Computed values

## F2IPr (space group P-3m1)
r2SCAN+rVV10 results
formation energy: -3.44 eV per atom

## STa7 (space group P4/nmm)
r2SCAN+D4 results
density: 15.24 g/cm³
states at Fermi level: 0.89 per eV per atom

## YAl15N16 (space group Pmm2)
r²SCAN results
net magnetic moment: 0.00 μB per atom

## CuPS3 (space group P4_2/mnm)
an optimally tuned hybrid with spin-orbit coupling results
calculated band gap: 2.47 eV
observed: band gap 2.2 eV (298 K, UV-vis diffuse reflectance)

## O11Ta2Te2 (space group Imm2)
r²SCAN results
density: 4.74 g/cm³
energy above competing phases: 85 meV/atom
cohesive energy: 5.30 eV/atom

## scheelite-type HfSiO4 (space group I41/a)
r²SCAN results
hole self-trapping energy: 0.48 eV
depth of the self-trapped hole's level: 1.55 eV

## C4In3Ta6 (space group R3m)
r²SCAN results
formation energy: -0.53 eV per atom

## Fe2LuO5 (space group P2_1/c)
r2SCAN+U results
shear modulus: 74 GPa
Young's modulus: 195 GPa